{"formula": "Li4CdP2", "sg": "#166", "case": "(11-20)-oriented surface, 10.9 Å film", "xc": "BLYP", "ionization potential (IP) [eV]": 3.67}
{"formula": "In2TeSe", "sg": "#160", "case": "nanosheet, 1 layer", "xc": "r2SCAN+D3(BJ)", "remark": "doubtful", "ionization potential (IP) [eV]": 5.90}
{"formula": "Ge4Si", "sg": "#12", "case": "(100)-oriented surface, 5.7 Å film, hydrogen-capped", "xc": "LDA", "ionization potential (IP) [eV]": 5.01}
{"formula": "AlSc4N5", "sg": "#87", "case": "(100)-oriented surface, 6.9 Å film", "xc": "r2SCAN", "ionization potential (IP) [eV]": 3.74}
{"formula": "Mo2Se3Te", "sg": "Pmc21", "case": "sheet, 1 layer", "xc": "HSE06@PBE", "remark": "doubtful", "ionization potential (IP) [eV]": 5.02}
{"formula": "wurtzite InAs", "case": "(10-10)-oriented surface, 7.5 Å film", "xc": "LDA", "ionization potential (IP) [eV]": 5.16, "observed": "InAs (F-43m): ionisation energy 5.3 eV (photoemission threshold)"}
{"formula": "In3GaS4", "case": "sheet", "xc": "MS2", "remark": "doubtful", "ionization potential (IP) [eV]": 6.60}
{"formula": "CsPbBr3", "sg": "#62", "case": "(010)-oriented surface, 6.7 Å film", "xc": "revPBE", "ionization potential (IP) [eV]": 5.71, "observed": "CsPbBr3 (Pnma): ionisation energy 5.91 eV (film, UPS)"}
{"formula": "WMoS4", "sg": "#51", "case": "nanosheet, 3 layers", "xc": "LDA", "ionization potential (IP) [eV]": 5.46}
{"formula": "AlGaN2", "sg": "#156", "case": "(11-20)-oriented surface, 9.5 Å film", "xc": "HSE06@PBE", "ionization potential (IP) [eV]": 6.71}
{"formula": "CaBiS2F", "sg": "P4/nmm", "case": "sheet, 1 layer", "xc": "HSE03", "ionization potential (IP) [eV]": 5.14}
{"formula": "In2CTe", "sg": "#160", "case": "(11-20)-oriented surface, 5.9 Å film", "xc": "PBEsol", "ionization potential (IP) [eV]": 4.65}
{"formula": "GeSe", "case": "As_{Se} in a sheet, under -1% of biaxial strain in its plane, 1 in 16", "xc": "PBE", "remark": "doubtful", "ionization potential (IP) [eV]": 5.10}
{"formula": "β-GaS", "case": "nanosheet, 2 layers", "xc": "PBE+D3(BJ)", "ionization potential (IP) [eV]": 5.96, "observed": "GaS (P63/mmc): ionisation energy 6.5 eV (ultraviolet photoemission in ultrahigh vacuum)"}
{"formula": "Zn2STe", "sg": "#156", "case": "(11-20)-oriented surface, 4.0 Å film", "xc": "revPBE", "ionization potential (IP) [eV]": 5.78}
{"formula": "GeSiO4", "sg": "#31", "case": "(100)-oriented surface, 8.4 Å film", "xc": "HSE06@PBE", "ionization potential (IP) [eV]": 8.29}
{"formula": "Si3H", "case": "sheet, with F for the outermost H", "xc": "r2SCAN", "ionization potential (IP) [eV]": 6.90}
{"formula": "MoAsI", "sg": "#160", "case": "nanosheet, 1 layer", "xc": "LDA", "remark": "doubtful", "ionization potential (IP) [eV]": 5.74}
{"formula": "ZnSiP2", "sg": "#156", "case": "(11-20)-oriented surface, 7.5 Å film", "xc": "PBE+D3(BJ)", "ionization potential (IP) [eV]": 5.18}
{"formula": "PbSn3O4", "case": "sheet", "xc": "HSE06", "remark": "doubtful", "ionization potential (IP) [eV]": 5.26}
{"formula": "Cd2ZnTe3", "sg": "#156", "case": "(11-20)-oriented surface, 9.1 Å film", "xc": "HSE06@PBE", "ionization potential (IP) [eV]": 5.76}
{"formula": "Na2PdC2", "sg": "#164", "case": "(11-20)-oriented surface, 6.7 Å film", "xc": "PBEsol", "ionization potential (IP) [eV]": 3.97}
{"formula": "HfPtS2Se2", "sg": "Pm", "case": "sheet, 1 layer", "xc": "PBE0@PBE", "remark": "doubtful", "ionization potential (IP) [eV]": 6.23}
{"formula": "InGaPSb", "sg": "#160", "case": "(11-20)-oriented surface, 8.6 Å film", "xc": "PBE+D3", "ionization potential (IP) [eV]": 4.82}